Calculated properties

* tetragonal PtNi2 intermetallic [I4/mmm], +1.6% uniaxial strain along [110]: r²SCAN net magnetic moment 0.64 μB/atom
* L10-ordered iron platinum: LDA net magnetic moment 1.51 μB/atom; vs measured: net moment 1.7 μB/atom
* monoclinic sodium ferrite [C2/m], +1.5% biaxial strain in the (001) plane: PBE net magnetic moment 0.00 μB/atom; vs measured: unstrained NaFeO2 (R-3m): saturation moment per atom 1.25 μB (in a saturating field, pulsed-field magnetization to 25 T)
* monoclinic EuZrC4 (europium zirconium carbide) [C2/m]: PBEsol net magnetic moment 1.09 μB/atom
* monoclinic MgFeMo2O8 (magnesium iron molybdenum oxide) [C2/m]: r²SCAN net magnetic moment 0.33 μB/atom
* tetragonal Pb2FeNbO6 (lead iron niobium oxide) [P4/mmm]: PBEsol net magnetic moment 0.33 μB/atom
* monoclinic MnPO2S2 [Pm], at 8 GPa: PBEsol net magnetic moment 0.32 μB/atom
* tetragonal Mn2CoCuSb2 (manganese cobalt copper antimonide) [P-4m2], -1.5% biaxial strain in the (100) plane: PBEsol net magnetic moment 1.33 μB/atom
* monoclinic NaFeV2O7 (sodium iron vanadium oxide) [P2/c]: PBE+U net magnetic moment 0.00 μB/atom
* Fe3MnPt3Ni [P2/m]: PBEsol net magnetic moment 1.70 μB/atom
* hexagonal manganous sulfide [P63/mmc], +3.38% shear strain between [1-100] and [0001]: r²SCAN net magnetic moment 0.00 μB/atom
* tetragonal MnFe2Pt9 intermetallic [P4/mmm], on the lattice of MnFe2Ni9: LDA net magnetic moment 0.00 μB/atom